Calculated properties

1. wurtzite ZnO in P63mc, +3.6% biaxial strain in the (0001) plane, other dimensions held: HSE06+D3(BJ) calculated VBM–CBM gap 2.39 eV; vs observed: unstrained ZnO (P63mc): band gap = 3.2 eV (300 K)
2. rock-salt CaSe in Fm-3m: GW (G0W0 from LDA) calculated VBM–CBM gap 3.29 eV; vs observed: band gap = 3.85 eV (NaCl type, single crystal, 2 K, indirect, X conduction band to Γ valence band)
3. Mg1 O2 Zn1 in P3m1, No. 156, uniaxial ε_[0001] = +4.5%, ε_⊥ = 0: r2SCAN meta-GGA (remark: doubtful) directionally averaged hole effective mass (harmonic mean) 0.862 m₀
4. C2 K2 O6 Sr1 in R-3m, No. 166, using the K2CaC2O6 cell parameters: DFT-LDA calculated E_g^dir 3.943 eV
5. Br1 K1 O3 in R3m, No. 160, (0001)-plane biaxial strain: +2.4%: GLLB-SC directionally averaged hole effective mass (harmonic mean) 1.522 m₀
6. Ag1 Li1 in I41/amd, No. 141: r2SCAN meta-GGA volume per atom 16.0 Å³/atom; vs observed: Ag1 Li1 (Pm-3m): volume = 15.90 Å³/atom (diffraction)
7. tetragonal lanthanum dicarbide in I4/mmm, No. 139: r2SCAN meta-GGA N(E) within ~0.2 eV of E_F 0.331 states/eV per atom, average band velocity magnitude at E_F 7.462 10⁵ m/s, direction-averaged ω_p 5.716 eV, ħω_p,ab 5.241 eV, Drude plasma frequency for light polarized along c 6.565 eV, product of resistivity and electron mean free path, averaged over directions 12.71 10⁻¹⁶ Ω m²
8. ZrTaCu2 in P-6m2: r2SCAN+SOC calculated VBM–CBM gap 0.00 eV
9. gamma-ZrH in P42/mmc: PET-OMat-S (machine-learned potential) volume per atom 13.1 Å³/atom; vs observed: volume = 13.01 Å³/atom (diffraction)
10. indium monotelluride in Fm-3m, No. 225, (111)-plane biaxial strain: -3%: r2SCAN meta-GGA N(E) within ~0.2 eV of E_F 0.445 states/eV per atom, average band velocity magnitude at E_F 9.953 10⁵ m/s, mean in-plane stress σ_∥ (positive = tensile) -2.244 GPa
11. C2 V1 W1 in P-3m1, No. 164: LDA+SOC formation energy from the elements -0.10 eV/atom
12. Cl1 H1 Pb1 in P4/nmm, No. 129: r2SCAN meta-GGA volume per atom 19.3 Å³/atom
13. D022 niobium trialuminide in I4/mmm, No. 139: GGA-PBEsol (ρλ)_ab 78.96 10⁻¹⁶ Ω m², c-axis resistivity scaling figure of merit (ρ_0λ) 65.62 10⁻¹⁶ Ω m², isotropic Poisson ratio (VRH) 0.176, aggregate compressional wave velocity V_P 7.800 km s⁻¹, S-wave velocity of the polycrystalline material 4.889 km s⁻¹, elastic Debye temperature θ_D 640.7 K
14. As1 Mo2 P1 in P-6m2, No. 187: r2SCAN meta-GGA product of resistivity and electron mean free path, averaged over directions 11.62 10⁻¹⁶ Ω m², (ρλ)_ab 13.28 10⁻¹⁶ Ω m², c-axis resistivity scaling figure of merit (ρ_0λ) 9.292 10⁻¹⁶ Ω m², isotropic Poisson ratio (VRH) 0.245, aggregate compressional wave velocity V_P 6.894 km s⁻¹, S-wave velocity of the polycrystalline material 4.005 km s⁻¹
15. defect chalcopyrite cadmium aluminum selenide: PBEsol+D3 volume per atom 24.9 Å³/atom; vs observed: volume = 25.20 Å³/atom (diffraction)
16. rock-salt ZrC in Fm-3m, +0.75% biaxial strain in the (001) plane: r2SCAN meta-GGA calculated VBM–CBM gap 0.00 eV